Simulation summary

Formula & Symmetry & Case & lab value & Theory & Remark & Result \\
\hline
PdSn & - & film with its surfaces parallel to the (110) planes, ≈10 Å thick, Sn → Si substitution at the outermost Sn sites & - & GGA-PBEsol & - & work function 4.52 eV \\
tetragonal gadolinium fluorosulfide & P4/nmm & neutral F vacancy defect, 24-atom simulation cell & undoped GdSF (P4/nmm): band gap 2.53 eV (optical absorption edge) & HSE & doubtful: the run may have ended in a false, metastable or unconverged electronic or spin state & calculated widest DOS gap near the Fermi level E$_{F}$ 1.482 eV; calculated HOMO-LUMO gap 0.000 eV; total spin moment m$_{s}$ of the cell 55.75 Bohr magnetons \\
Y2LuAu5 & Amm2 & - & - & LDA & doubtful: it includes the strain energy of another functional's geometry & energy relative to the composition-weighted average of Y$_{3}$Au$_{5}$ and Lu$_{3}$Au$_{5}$ in their P$\bar{6}$2m forms -1.150 meV atom⁻¹ \\
Sc$_{3}$Pt$_{2}$ & - & film with its surfaces parallel to the (10$\bar{1}$0) planes, ≈12-Å-thick layer & - & HSE & - & calculated energy gap 0.00 eV \\